{"formula": "orthorhombic Ti₂CdO₅", "sg": "Cmcm", "xc": "HSE", "calculated smallest direct band-gap energy E_g,dir [eV]": 4.35}
{"formula": "orthorhombic ThSr₃Se₇", "sg": "Imm2", "xc": "strained cells' stresses (r2SCAN+rVV10)", "P-wave modulus (AMSET input) [GPa]": 79}
{"formula": "CuAlGeTe4", "sg": "I-4", "xc": "r²SCAN", "κ_lat along the a axis at room temperature from the phonon Boltzmann equation in r2SCAN [W/m-K]": 5.32, "lattice thermal cond. κ_latt ∥ b (T = 300 K, r2SCAN, Boltzmann eq.) [W/m-K]": 5.32, "lattice contribution to the c-axis thermal conductivity at room temperature from Boltzmann transport theory at the r2SCAN level [W/m-K]": 5.15, "phonon mean free path at which the normalized cumulative κ_L reaches 0.5 (BTE with r2SCAN, T = 300 K) [nm]": 90.5, "Tr(κ_L)/3 of the isotopically pure material at room temperature (BTE, r2SCAN functional) [W/m-K]": 5.38, "τ_4ph⁻¹/τ_tot⁻¹ for heat-carrying modes (r2SCAN-BTE, T = 300 K) [%]": 8.1}
{"formula": "ilmenite-type magnesium metagermanate", "case": "ISPIN = 1", "measured": "MgGeO3 (ilmenite, R-3): bulk modulus 187 GPa (cubic-anvil XRD)", "xc": "r²SCAN", "bulk modulus K [GPa]": 190}
{"formula": "monoclinic HgCu₂O₄", "sg": "C2/m", "xc": "r²SCAN", "crystallographic density D_x [g/cm3]": 6.77, "ΔE vs. competing phases [meV per atom]": 91, "E_coh per atom [eV/atom]": 3.27}
{"formula": "BaV4O9", "sg": "P2/c", "xc": "r2SCAN+U", "remark": "without scattering by spins", "κ_ph,a (300 K, r2SCAN+U BTE) [W/m-K]": 2.28, "lattice thermal conductivity along the b axis at room temperature (BTE, r2SCAN+U) [W/m-K]": 4.46, "c-axis lattice thermal conductivity at room temperature from the Boltzmann transport equation with r2SCAN+U [W/m-K]": 4.40, "r2SCAN+U Boltzmann-transport lattice thermal conductivity κ_l along the highest-κ direction at room temperature [W/m-K]": 4.46, "directionally averaged isotopically pure lattice thermal conductivity κ_lat at room temperature from the Boltzmann transport equation with r²SCAN+U [W/m-K]": 3.59}
{"formula": "tetragonal SnMgP₂(100) surface", "sg": "I4̄2d", "xc": "r2SCAN+rVV10", "specific surface energy [J m⁻²]": 1.0}
{"formula": "orthorhombic BeY₂O₄", "sg": "Pnma", "xc": "HSE", "calculated smallest direct band-gap energy E_g,dir [eV]": 5.76}
{"formula": "Bi3InSe6", "sg": "R3m", "xc": "AMSET without the carriers' screening of phonons (r2SCAN's bands fitted to HSE06's, with spin-orbit coupling)", "μ_n at room temperature from AMSET [cm²/Vs]": 164, "AMSET-calculated power factor (PF) at room temperature, maximised over electron concentration [μW/(cm K²)]": 3.0, "AMSET-predicted Seebeck coefficient α at room temperature for 10¹⁹ cm⁻³ electron doping [μV/K]": -121, "maximum figure of merit zT under electron doping at room temperature using an assumed lattice thermal conductivity": 0.08, "AMSET-calculated n-type mobility at room temperature along the axis with the second-highest mobility [cm²/Vs]": 209, "electron POP scattering rate at room temperature (undoped crystal) [per ps]": 45.6}
{"formula": "Mg2CdS3", "sg": "Cmc21", "xc": "r2SCAN+rVV10", "shear modulus μ [GPa]": 19, "Young's modulus [GPa]": 51}
{"formula": "cubic CoBaKF₆", "sg": "F4̄3m", "xc": "r2SCAN+U", "hydrostatic piezoelectric charge coefficient [pC/N]": 0.0, "highest piezoelectric charge constant in shear [pC/N]": 1.2, "largest squared coupling factor of the thickness-shear mode [%]": 0.0}
{"formula": "tetragonal ZnTa₂O₆ (zinc tantalate)", "sg": "P4₂/mnm", "measured": "ZnTa2O6 (Pbcn): volume 11.32 Å³/atom (diffraction)", "xc": "r2SCAN+rVV10", "cell volume per atom [A^3/atom]": 11}
{"formula": "orthorhombic ZnCa₆Li₂(010) surface", "sg": "Fmmm", "xc": "r²SCAN", "specific surface energy [J m⁻²]": 0.5}
{"formula": "orthorhombic Ho₄GeSi₃", "sg": "Pmm2", "xc": "phonons alone in r2SCAN, at 300 K", "electron MFP at room temperature from r²SCAN [nm]": 7.8}
{"formula": "tetragonal Sn₂BeMgP₄", "sg": "I4̄", "xc": "B3LYP", "cell volume per atom [A^3/atom]": 23}
{"formula": "Cr3Si-type RhNb₃", "xc": "r²SCAN", "√⟨v_F²⟩ [10⁵ m/s]": 4.23, "ω_p (E ∥ a) [eV]": 3.84, "plasma energy along the b direction [eV]": 3.84, "ω_p,c [eV]": 3.84}